Computed values

[GGA-PBEsol] MgSc₂Pb₂ (space group P4/mbm): enthalpy of formation = -0.33 eV per atom
[GGA-PBEsol] HgGeTeO₆ (space group P312): V/N = 12.4 Å3/atom
[r2SCANh] C₂₆H₁₆ (space group P1̄): calculated energy gap = 0.51 eV [experimental value: optical gap 1.4 eV (lowest singlet exciton)]
[PBEsol+DMFT] CuSbF₆ (cuprous hexafluoroantimonate) (space group R3̄): maximum PM-phase persistent d-shell moment = 0.775 Bohr magnetons, maximum instantaneous local moment of a d shell = 0.994 Bohr magnetons
[rVV10] C₂₀H₁₆Br₂ (space group P1̄), biaxially strained by +0.75% in the (001) plane (remark: doubtful): electron effective mass = 1.62 m_e
[LDA] Co₇Pd (space group P6̄m2), biaxially strained by +1% in the (101̄0) plane: net magnetization = 1.44 μB/atom
[TASK] H₃PS₄ (space group Cm) (remark: doubtful): electron effective mass = 2.44 m_e
[PET-MAD-S 1.6 (machine-learned potential)] TaW2SiGe (space group Pmc21): enthalpy of formation = 0.02 eV per atom
[PET-OMat-S+D3(BJ) (machine-learned potential)] Ba₂InBiO₆ (space group Fm3̄m): V/N = 15.6 Å3/atom
[vdW-DF-cx] BaLaAlO₄ (space group I4mm): calculated Eg (direct) = 2.818 eV
[SevenNet-0 (machine-learned potential)] Zn₆TiO₈ (space group Fm3̄m) (remark: without LO-TO splitting): top zone-centre optical mode = 585 cm^-1
[MS-PBEl] SbB₄N₅ (space group I4̄), at the lattice parameters of AlB₄N₅ (remark: doubtful: the gap is so narrow that the bands may be crossed or inverted): calculated Eg (direct) = 0.181 eV
[rev-vdW-DF2] NbSn₂S₆ (space group C2/m): V/N = 22.2 Å3/atom
[GGA-PBEsol] Sr₃SiS (space group Pm3̄m): enthalpy of formation = -0.79 eV per atom
[SevenNet-0 (machine-learned potential)] Eu₄MgZn₃Ge₄ (space group Imm2): V/N = 23.6 Å3/atom
[GGA-PBEsol] Sr4Pd8Bi3Sb (space group Fmm2), +3% biaxial strain in the (010) plane, other dimensions held: calculated energy gap = 0.00 eV
[PBEsol+SOC] UCuSn (space group P6₃/mmc), biaxially strained by +3% in the (0001) plane: net magnetization = 0.78 μB/atom
[r²SCAN] Sc₄As₂Se₃ (space group C2/m), uniaxial [010] strain of +3%: E(ε) − E(0) = 6.512 meV/atom, axial stress under uniaxial loading (tensile positive) = 3.023 GPa
[HSE06@PBE] W₃MoO₁₂ (space group Pmmm), biaxially strained by -0.8% in the (010) plane: calculated energy gap = 1.95 eV
[mBEEF] Nb3VAs4Te4 (space group C2): calculated energy gap = 0.00 eV
[GGA-PBEsol] Hg5Se4Te (space group P3m1), -0.5% uniaxial strain along [0001]: V/N = 30.1 Å3/atom
[HSE06+D3(BJ)] C₉H₇As₃ (space group P1̄), at 2 GPa: calculated energy gap = 0.98 eV
[r2SCANh] Al3Ga3S6TeSe2 (space group Cm), +1% biaxial strain in the (001) plane: calculated energy gap = 1.63 eV
[r²SCAN] beta-wolfram, uniaxial [111] strain of +2%: E(ε) − E(0) = 5.736 meV/atom, axial stress under uniaxial loading (tensile positive) = 5.525 GPa